With r²SCAN, we obtain for the (10-12) surface of YRh5 (space group No. 191) a vacuum work function of 4.3 eV.

With r²SCAN, we obtain for the (301) surface of NaMg4Sn2 (space group No. 136) a vacuum work function of 3.7 eV.

With r²SCAN, we obtain for the (023) surface of Dy4GaS2 (space group No. 63) a vacuum work function of 3.0 eV.

Calculations on the (112) surface of Zr6Mn7 (space group C2/m) with r2SCAN+rVV10 yield a vacuum work function of 3.8 eV.

Calculations on the (131) surface of Pd5Te6 (space group No. 12) with r²SCAN yield a vacuum work function of 4.8 eV.

Calculations on the (10-11) surface of TlFe2Cl6 (space group No. 162) with r²SCAN yield a vacuum work function of 5.9 eV.

With r²SCAN, we obtain for the (010) surface of Sc3Ge2S (space group No. 71) a vacuum work function of 4.4 eV.

Calculations on the (111) surface of LiTi3O6 (space group No. 15) with r²SCAN yield a vacuum work function of 3.4 eV.

Calculations on the (011) surface of Pr2Ga2Ge (space group No. 71) with r²SCAN yield a vacuum work function of 3.7 eV.

Calculations on the (001) surface of Y6Ir5 (space group No. 12) with r2SCAN+rVV10 yield a vacuum work function of 3.6 eV.

Calculations on the (112) surface of HfCuSiAs (space group P4/nmm) with r²SCAN yield a vacuum work function of 4.5 eV.

Calculations on the (01-12) surface of 9R Li (space group No. 166) with r²SCAN yield a vacuum work function of 3.1 eV. In the lab, Li (Im-3m) shows a work function of 2.93 eV.